Calculated properties

With HSE06 hybrid DFT, we obtain for rhombohedral LaSc₂BiO₆ (space group R3) a computed widest gap in the density of states around EF of 4.190 eV and a computed E_LUMO − E_HOMO of 4.190 eV. With DFT (PBE), we obtain for zinc-blende Si₀.₅Ge₀.₅ (110) (5.9 Å film, hydrogen-capped) a VBM depth below vacuum of 4.75 eV. With DFT (PBE), we obtain for rhombohedral ScVC₂ (space group R3̄m) an average volume per atom of 10.5 Å³/atom. With DFT (PBEsol), we obtain for Zn substituting for In in AgInTe2 (space group R-3m) (1 in 7) an energy of substitution of 0.50 eV. With DFT-LDA, we obtain for a neutral Zr-on-Ti antisite in trigonal ZrTi₂N₃ (space group P3̄m1) (24-atom cell, from the pure elements) (remark: doubtful: it includes the strain energy of another functional's geometry) a ΔEf of -0.21 eV. With vdW-DF-cx, we obtain for tetragonal cupric oxide (101) (space group P4₂/mmc) (7.6 Å film) a computed band gap of 0.00 eV. Calculations on monoclinic SnGeSi₄N₈ (space group Pm) with PET-OMat-S (machine-learned potential) yield a formation enthalpy of -0.64 eV atom⁻¹. Calculations on monoclinic HfGeZrTiO₈ (space group P2) with DFT (PBE) yield a formation enthalpy of -2.84 eV atom⁻¹. Calculations on LuInO3 (space group R-3) with DFT (PBEsol) yield an average high-frequency dielectric constant of 4.540, a static refractive index n(0) averaged over directions of 2.131 and a birefringence n∥ − n⊥ relative to the optic axis of -0.069. Calculations on monoclinic Ga₂BP₃ (space group Cc) with DFT-LDA yield a nearest-neighbor distance averaged over P atoms of 1.977 Å. With DFT (PBEsol), we obtain for fcc silver a unit cell dimension a of 4.051 Å, a D_calc of 10.78 g cm⁻³, a mean NN distance of 2.865 Å and a minimum distance between any two atoms of 2.865 Å. As measured, it has a = 4.08 Å (photographic X-ray diffraction) and a density of 10.49 g/cm³ (at STP). With PET-OMat-S+D3(BJ) (machine-learned potential), we obtain for a two-dimensional crystal of BiSbI₆ an in-plane ⟨Y2D⟩ of 13.16 N/m. With r2SCAN meta-GGA, we obtain for Zr substituting for Y in rhombohedral LaYAl₂O₆ (space group R32) (1 in 4) a total magnetization of the cell of 0.999 μ_B and a maximum local spin moment of 0.683 μ_B. Calculations on tetragonal zirconium silicon selenide (100) (space group P4/nmm) (9.0 Å film) with PET-OMAD-S (machine-learned potential) yield a surface energy γ of 1.68 J/m^2. With rev-vdW-DF2, we obtain for rhombohedral MnBi₂P₂I₂ (space group R3̄m) a magnetic moment of 0.71 Bohr magnetons per atom. With r2SCAN meta-GGA, we obtain for a neutral Ti vacancy in TiCrC2 (space group R-3m) (28-atom cell, from the pure elements) a ΔEf of 5.37 eV. With rSCAN, we obtain for trigonal ordered In₀.₅Al₀.₅Sb (112̄0) (space group P3m1) (4.5 Å film) (remark: doubtful: it includes the strain energy of another functional's geometry) a surface energy γ of 0.40 J/m^2. With DFT-LDA, we obtain for monoclinic VSn₂S₃Se₃ (space group Cm) a magnetic moment of 0.05 Bohr magnetons per atom. With HSE06@PBE, we obtain for Mg5ZnO6 (space group C2/m) a computed widest gap in the density of states around EF of 5.332 eV and a computed E_LUMO − E_HOMO of 5.332 eV. With DFT (PBEsol), we obtain for ZrSn3S8 (space group R-3m) a VRH shear modulus G of 24.41 GPa, a Young's modulus E in the Hill approximation of 60.62 GPa, a C11 of 77.94 GPa and a C12 of 22.83 GPa. Calculations on rhombohedral KYS₂ (112̄0) (space group R3̄m) (8.1 Å film) with r2SCAN meta-GGA yield a mean NN distance of 2.762 Å, a distance between the top and bottom atomic planes of the slab of 6.418 Å and a minimum distance between any two atoms of 2.588 Å. With DFT (PBE), we obtain for Au substituting for Mg in zinc-blende MgSe (space group F-43m) (1 in 27) a total magnetization of the cell of 1 μ_B and a maximum local spin moment of 0.275 μ_B. Calculations on orthorhombic Cd₂HgS₃ (space group Cmc2₁) with r2SCAN meta-GGA yield a computed band gap of 1.01 eV. Calculations on orthorhombic YScInN₃ (space group Imm2) with DFT (PBE) yield a VRH shear modulus G of 95.03 GPa, a Young's modulus E in the Hill approximation of 239.6 GPa, a Poisson's ratio (Voigt–Reuss–Hill average) of 0.261, a polycrystalline P-wave velocity of 6.920 km/s and an aggregate shear-wave velocity VS of 3.938 km/s. With DFT (PBEsol), we obtain for monoclinic ordered Hf₀.₅Zr₀.₅H₂ (010) (space group C2/m) (3.5 Å film) (remark: doubtful: it includes the strain energy of another functional's geometry) a surface energy γ of 1.81 J/m^2. With r²SCAN+D4, we obtain for a neutral Li-on-Si antisite in tetragonal LiAlSi (space group P4/nmm) (24-atom cell) a D(E) averaged from about 0.4 eV below to about 0.4 eV above EF of 0.189 states/eV per atom. With HSE06 hybrid DFT, we obtain for monoclinic Ti₂MoWC₂N₂ (space group Pm) a maximum local spin moment of 0.798 μ_B. Calculations on fluorite calcium fluoride with DFT (PBE) yield an average high-frequency dielectric constant of 2.254, a static refractive index n(0) averaged over directions of 1.501 and a birefringence n∥ − n⊥ relative to the optic axis of 0.000. In the lab, it shows an electronic permittivity of 2.05 and a refractive index of 1.43 (mean index). In the lab, CaF2 (Fm-3m) shows a size of the birefringence of 0.0025 (evaporated film, from columnar microstructure, optic axis normal to film). Calculations on a neutral S-on-Mo antisite in a sheet of WMoS4 (36-atom cell) with HSE06 hybrid DFT (remark: doubtful) yield a computed widest gap in the density of states around EF of 0.821 eV. Calculations on the (110) surface of rock-salt SnSe (space group Fm-3m) (18.9 Å film) with DFT (PBE) (remark: doubtful: it includes the strain energy of another functional's geometry) yield a surface energy γ of 0.29 J/m^2. With r²SCAN+rVV10, we obtain for hexagonal ordered Ta₀.₂Nb₀.₈N (space group P6̄m2) a D(E) averaged from about 0.4 eV below to about 0.4 eV above EF of 0.112 states/eV per atom. With MACE-MPA-0 (machine-learned potential), we obtain for a neutral vacant O site in corundum-type indium(III) oxide (space group R3̄c) (40-atom cell, O-rich) a ΔEf of 4.22 eV.